Simulation summary

Q: What does hybrid DFT (HSE06) give for CsNaThF6 [Amm2]?
A: The theoretical least direct gap is 7.16 eV and the density is 4.17 g/cm³.

Q: What does DFT (r2SCAN) give for NaMn2SbTe [I41md]?
A: The largest atomic moment is 4.17 μB, the magnetisation is 0.00 T and the lead of parallel spins over the best other order is -326.7 meV per magnetic atom.

Q: What does DFT (r2SCAN) give for Ge3VO8 [Cmmm]?
A: The lead of parallel spins over the best other order is -6 meV per magnetic atom.

Q: What does DFT (PBE) give for hexagonal LiYSn intermetallic [P63mc]?
A: The density is 5.10 g/cm³, the energy above competing phases is -71 meV/atom, the cohesive energy is 3.67 eV/atom and the states at Fermi level is 0.23 per eV per atom.

Q: What does r²SCAN+rVV10 give for trigonal Ba2SnI6 (barium tin iodide) [P-3m1]?
A: The volume is 47 Å³ per atom.

Q: What does hybrid DFT (HSE06) give for monoclinic TlBiP2S6 [P21]?
A: The theoretical band gap is 2.5 eV.
In the lab, TlBiP2S6 (P21) shows a band gap of 1.81 eV (optical).

Task: estimate the DFT (r2SCAN) result for orthorhombic HgF4 (mercury tetrafluoride) [Cmce].
Answer: formation energy -1.1 eV per atom

Q: What does hybrid DFT (HSE06) give for monoclinic Rh2IrSb3Te3 [P21]?
A: The theoretical band gap is 0.6 eV.